| formula | space group | system | method | remark | result | experimental value |
|---|---|---|---|---|---|---|
| ordered Hf₀.₈₇₅Ti₀.₁₂₅O₂ | #2 | Er replacing Ti (Er_Ti) | the study of a defect (r2SCAN, against HSE06's band edges, with one trapped carrier's self-interaction removed) | - | defect formation energy for a midgap Fermi level, minimized over the allowed atomic chemical potentials -0.01 eV | - |
| monoclinic CoAs₂ | - | - | r2SCAN+rVV10 | - | V/N 15.2 Å^3/atom | volume 15.42 Å³/atom (diffraction) |
| ordered CuGaTe₁.₅S₀.₅ | #5 | - | the study of doping limits (r2SCAN, against HSE06's band edges) | - | depth of the n-type pinning level below the bottom of the conduction band 0.59 eV; p-type dopability limit above the valence band edge -0.28 eV | - |
| TbCuTe₂ | #156 | - | rev-vdW-DF2 | 4f moments left out | magnetization M 0.00 μB per atom | - |